{"formula": "radium oxide", "sg": "P63/mmc", "case": "(11-20) facet, 3.9 Å thick film", "xc": "r²SCAN+SOC", "electron affinity [eV]": 0.88}
{"formula": "Zn2Cd2SSe2Te", "sg": "Amm2", "xc": "TASK", "hole mass (harmonic mean over directions) [m_e]": 0.322}
{"formula": "Pd5Au7", "case": "(100) film, about 13 Å thick ({10-12} on the underlying hexagonal axes), with Ag for the outermost Au", "xc": "hybrid DFT (HSE06)", "density of states within about 0.2 eV of the Fermi level [states/eV per atom]": 0.293}
{"formula": "Sc4AsPSe2", "sg": "P2/m", "xc": "SevenNet-0 (machine-learned potential)", "volume [Å³ per atom]": 20.4}
{"formula": "hafnium palladium copper silicide (HfPdCuSi2)", "sg": "I-4m2", "xc": "hybrid DFT (HSE06)", "density of states within about 0.2 eV of the Fermi level [states/eV per atom]": 0.204}
{"formula": "cadmium polonide", "sg": "F-43m", "case": "(110) facet, 9.5 Å thick film", "xc": "hybrid DFT (HSE06)", "electron affinity [eV]": 3.95}
{"formula": "InGa4P3As2", "sg": "I-4m2", "case": "Se_As defect, 1 out of 6", "xc": "SevenNet-l3i5 (machine-learned potential)", "substitution energy [eV]": -0.38}
{"formula": "lead tin selenide (PbSnSe2)", "sg": "R-3m", "case": "(11-20) facet, 8.5 Å thick film", "xc": "r²SCAN+SOC", "remark": "doubtful: it includes the strain energy of another functional's geometry", "surface energy [J/m²]": 0.21}
{"formula": "neodymium monophosphide", "sg": "Fm-3m", "measured": "a = 5.862 Å (diffraction), density = 5.847 g/cm³ (X-ray)", "xc": "DFT (PBEsol)", "lattice constant a [Å]": 5.776, "density [g/cm³]": 6.041, "mean distance to the nearest neighbour [Å]": 2.888, "shortest distance between two atoms [Å]": 2.888}
{"formula": "Ga7AlAs7Sb", "sg": "R3m", "xc": "r²SCAN+D4", "calculated gap between filled and empty levels [eV]": 0.136}
{"formula": "niobium tungsten telluride (NbWTe4)", "sg": "P-3m1", "case": "neutral V_Te defect (site 4 of 4), supercell size: 48 atoms, reference: pure elements", "xc": "rVV10", "formation energy [eV]": 1.74}
{"formula": "barium scandium gold telluride (BaScAuTe3)", "sg": "Cmcm", "xc": "DFT (PBEsol)", "remark": "without LO-TO splitting", "highest zone-center phonon frequency [cm⁻¹]": 205}
{"formula": "titanium tantalum niobium carbide (TiTa3Nb2C3)", "sg": "P3m1", "case": "Mo_Ta defect (site 1 of 3), 1 out of 12", "xc": "DFT (PBEsol)", "substitution energy [eV]": 0.55}
{"formula": "cadmium mercury telluride (CdHg2Te3)", "sg": "Pmm2", "xc": "BEEF-vdW", "formation energy [eV per atom]": -0.17}
{"formula": "B2 cobalt monosilicide", "case": "Pd_Co defect, 1 out of 16", "xc": "SevenNet-0 (machine-learned potential)", "substitution energy [eV]": 0.37}
{"formula": "stannite-type Cu2ZnGeTe4", "case": "Sn_Ge defect, 1 out of 4", "xc": "DFT (LDA)", "substitution energy [eV]": -0.24}